formula & space group & system & theory & remark & volume [Å³/atom] & experiment \\
\hline
PbV$_4$C$_2$As & P$\bar{6}$m2 & - & HSE06 hybrid DFT & - & 13 & - \\
Zn$_4$Cd$_2$SeTe$_5$ & P3m1 & - & HSE12s & - & 30 & - \\
Al$_2$Rb$_2$As$_2$O & C2/m & - & HSE06 hybrid DFT & - & 24 & - \\
Hf$_2$C & P$\bar{3}$m1 & - & PET-MAD-S 1.6 (machine-learned potential) & - & 16 & - \\
CuYSi & P6$_3$/mmc & - & HSE06 hybrid DFT & - & 19 & volume = 18.49 Å³/atom (diffraction) \\
V$_2$Ag$_2$MgBaO$_8$ & P$\bar{3}$ & uniaxially strained by +1.6% along [0001] & r2SCAN meta-GGA & - & 14 & - \\
Pt$_4$Ru$_5$ & I4/mmm & uniaxially strained by +3% along [110] & HSE06 hybrid DFT & - & 14 & - \\
Bi$_2$STe$_2$ & Cm & - & rev-vdW-DF2 & - & 31 & Bi2STe2 (R-3m): volume = 32.48 Å³/atom (diffraction) \\
Ti5Al6 & Cmmm & - & DFT (PBEsol) & - & 16 & - \\
VAuS$_2$ & R$\bar{3}$m & under an applied pressure of 5 GPa & PET-MAD-S 1.6 (machine-learned potential) & - & 16 & VAuS2 (P63/mmc) at ambient pressure: volume = 16.49 Å³/atom (diffraction) \\
ZnGeSb & P$\bar{3}$m1 & - & DFT (PBEsol) & - & 26 & - \\
Sc$_2$As$_2$Se$_3$Te$_3$ & Pm & under an applied pressure of 4 GPa & OFR2 & - & 24 & - \\
GeO$_2$ & Pa$\bar{3}$ & - & r²SCAN+SOC & - & 9 & GeO2 (P42/mnm): volume = 9.26 Å³/atom (diffraction) \\
PdCaAs & P$\bar{6}$m2 & - & DFT-LDA & - & 20 & - \\
Gd$_2$CN$_2$O$_2$ & P$\bar{3}$m1 & under biaxial strain of -1.6% in the (0001) plane & DFT (PBEsol) & - & 14 & - \\
triclinic tetrathiafulvalene (C$_6$H$_4$S$_4$) & - & under an applied pressure of 3 GPa & r²SCAN+D3(BJ) & - & 12 & C6H4S4 (P-1) at ambient pressure: volume = 14.46 Å³/atom (100 K, diffraction) \\
Hf2TiSSe5 & P3m1 & +0.5% biaxial strain in the (0001) plane & HSE06+D3 & - & 24 & - \\
Pd$_4$V$_3$Ta & Amm2 & - & r2SCAN meta-GGA & - & 15 & - \\
VLaSrO$_4$ & Cmcm & - & MACE-MPA-0 (machine-learned potential) & - & 14 & - \\
ZnAg$_2$SiS$_4$ & I$\bar{4}$ & - & PET-MAD-S 1.6 (machine-learned potential) & - & 21 & - \\
InLi$_6$Ba$_2$ & P$\bar{3}$m1 & - & WC & - & 28 & - \\
Cd$_3$Be$_2$Se$_4$Te & Imm2 & - & MACE-MPA-0 (machine-learned potential) & - & 25 & - \\
SnCd$_4$SiO$_8$ & P2/m & under an applied pressure of 3 GPa & LAK & - & 12 & - \\
BaAg2AlTe4 & I-42m & - & r2SCAN meta-GGA & - & 32 & - \\
Al$_8$Au$_2$PdZnY$_4$ & Cm & uniaxially strained by +3% along [001] & PET-OMat-S (machine-learned potential) & - & 20 & - \\
Pb$_2$Sn$_5$Si$_3$ & Imm2 & under biaxial strain of +0.5% in the (001) plane & MACE-MPA-0 (machine-learned potential) & doubtful: it relaxed to a cell whose proportions differ from the given one's by over 8% & 32 & - \\
C$_4$TeS$_5$ & Pc & under an applied pressure of 2 GPa & r²SCAN+D3(BJ) & - & 18 & - \\
MoVBr$_6$ & R$\bar{3}$ & - & DFT (PBEsol) & - & 25 & - \\
Zn$_4$Hg$_3$CdS$_8$ & P3m1 & - & r²SCANh & - & 22 & - \\
HfScN & P$\bar{6}$m2 & under an applied pressure of 5 GPa & DFT (PBEsol) & - & 15 & - \\
K$_2$CN$_2$ & C2/m & - & MACE-MPA-0 (machine-learned potential) & - & 18 & - \\
hexagonal-diamond Ge & P6$_3$/mmc & under biaxial strain of +1.5% in the (11$\bar{2}$0) plane & DFT (PBEsol) & - & 23 & unstrained Ge (Fd-3m): volume = 22.63 Å³/atom (298 K, diffraction) \\